Calculated properties

potassium tantalum niobium oxide K2TaNbO6 (R3m) by DFT-PBE -> calculated smallest direct gap 2.277 eV
GeSi3O8 (C2/m) by HSE06@PBE -> calculated smallest direct gap 5.760 eV
monoclinic InSe by HSE06@PBE -> calculated smallest direct gap 1.835 eV; vs lab value: InSe (hexagonal layered): smallest direct gap = 1.4 eV
Ga2TeSe (P-6m2) by DFT-HSE06 -> calculated smallest direct gap 0.737 eV; vs lab value: GaTe0.5Se0.5 (alloy, monoclinic, C2/m): band gap = 1.8 eV (nanostructure, photoluminescence)
LaCuS2 (P21/c), +1% uniaxial strain along [010] by PBE+U -> calculated smallest direct gap 1.484 eV
wurtzite SiC, at 10 GPa by GW (G₀W₀@PBE) -> calculated smallest direct gap 5.050 eV; vs lab value: SiC (cubic, F-43m) at ambient pressure: smallest direct gap = 6.0 eV (300 K)
La3Ti2N3O4 (Immm), on the lattice of La3Sn2N3O4 by mBJ -> calculated smallest direct gap 1.720 eV
LaScO3 (P3m1) by DFT-HSE06 -> calculated smallest direct gap 5.252 eV; vs lab value: LaScO3 (Pnma): band gap = 6.0 eV (onset of optical conductivity)
In4AlGa3P6As2 (Pm), -0.8% biaxial strain in the (001) plane by HSE06@PBE -> calculated smallest direct gap 0.856 eV
MgCdS2 (P3m1), +3% uniaxial strain along [11-20] by PBE+D4 -> calculated smallest direct gap 1.928 eV
Zn2GeSiN4 (Pc), +1.5% biaxial strain in the (001) plane by PBE+D3 -> calculated smallest direct gap 2.622 eV
B2S2Te (I41md) by BLYP+SOC -> calculated smallest direct gap 1.878 eV